GFN1-xTB (tight binding) predicts that ordered Sn<sub>0.25</sub>Si<sub>0.75</sub> (P-4m2) (-1.5% uniaxial strain along [100]) has an average volume per atom of 24.0 Å3/atom. HSE06 predicts that Al5SbAs4 (Immm) has an average volume per atom of 19.1 Å3/atom. HSE06 predicts that FeB-type MnB (Pnma) (remark: doubtful) has an average volume per atom of 9.3 Å3/atom. In the lab, it shows a volume of 8.59 Å³/atom (300 K, diffraction). HSE06 predicts that Ni<sub>2</sub>PdPtSi<sub>2</sub> (P4mm) (-1.6% uniaxial strain along [001]) has an average volume per atom of 12.4 Å3/atom. r2SCAN0 gives ordered CdSiP<sub>0.5</sub>Sb<sub>0.5</sub>As (C2) (-1% uniaxial strain along [010]) an average volume per atom of 24.2 Å3/atom. OFR2 predicts that HfAs<sub>2</sub> (P4/nmm) has an average volume per atom of 18.5 Å3/atom. r²SCAN gives ordered FrNaTe<sub>0.75</sub>Se<sub>0.25</sub> (I4mm) (+1% uniaxial strain along [110]) an average volume per atom of 40.4 Å3/atom. BLYP predicts that Ba2ZnWO6 (Fm-3m) (+2.4% biaxial strain in the (110) plane) has an average volume per atom of 15.0 Å3/atom. In the lab, unstrained Ba2ZnWO6 (Fm-3m) shows a volume of 13.37 Å³/atom (diffraction). r²SCAN predicts that LaRhP (I41md) (-2.4% uniaxial strain along [110]) has an average volume per atom of 20.4 Å3/atom. r2SCAN+D4+SOC gives C3BrN (P21/m) an average volume per atom of 18.8 Å3/atom. PBEsol predicts that BeS (P4<sub>2</sub>/mnm) (-0.5% uniaxial strain along [001]) has an average volume per atom of 14.8 Å3/atom. GAM gives ordered BeCd<sub>0.5</sub>Zn<sub>0.5</sub>S<sub>2</sub> (P3m1) an average volume per atom of 19.1 Å3/atom. LDA gives AlCoPtTa (P4mm) an average volume per atom of 13.4 Å3/atom. r²SCAN gives CsZn4P2As (P4/mmm) an average volume per atom of 22.1 Å3/atom. r²SCAN gives AlN (P4<sub>2</sub>/mnm) (-3% uniaxial strain along [110]) an average volume per atom of 10.6 Å3/atom. As measured, unstrained AlN (P63mc) has a volume of 10.43 Å³/atom (diffraction). MACE-MPA-0 (machine-learned potential) gives Lu2Ga (I4/mmm) an average volume per atom of 24.4 Å3/atom. PBEsol gives ZrMg<sub>6</sub>S<sub>8</sub> (Fm-3m) an average volume per atom of 18.6 Å3/atom. r²SCAN predicts that RbSbO2 (C2/c) has an average volume per atom of 21.1 Å3/atom. GFN1-xTB (tight binding) predicts that Ti<sub>2</sub>ZrSe<sub>6</sub> (R-3) (+1.5% biaxial strain in the (0001) plane) (remark: doubtful: it relaxed to a cell whose proportions differ from the given one's by over 8%) has an average volume per atom of 21.0 Å3/atom. PET-OMat-S (machine-learned potential) gives SrAl2Ge2O8 (P-3) an average volume per atom of 15.1 Å3/atom. optB88-vdW predicts that Al<sub>3</sub>BN<sub>2</sub>P<sub>2</sub> (P-4m2) (at 8 GPa) has an average volume per atom of 12.7 Å3/atom. r²SCAN gives t-ZrO<sub>2</sub> an average volume per atom of 11.3 Å3/atom. Experimentally, it has a volume of 11.13 Å³/atom (diffraction). PET-OMAD-S+D3(BJ) (machine-learned potential) gives KBr (Cmcm) an average volume per atom of 41.1 Å3/atom. Experimentally, KBr (Fm-3m) has a volume of 35.69 Å³/atom (diffraction). PET-MAD-S 1.6 (machine-learned potential) gives MgCd3S3Se (P3m1) (at 2 GPa) an average volume per atom of 24.7 Å3/atom.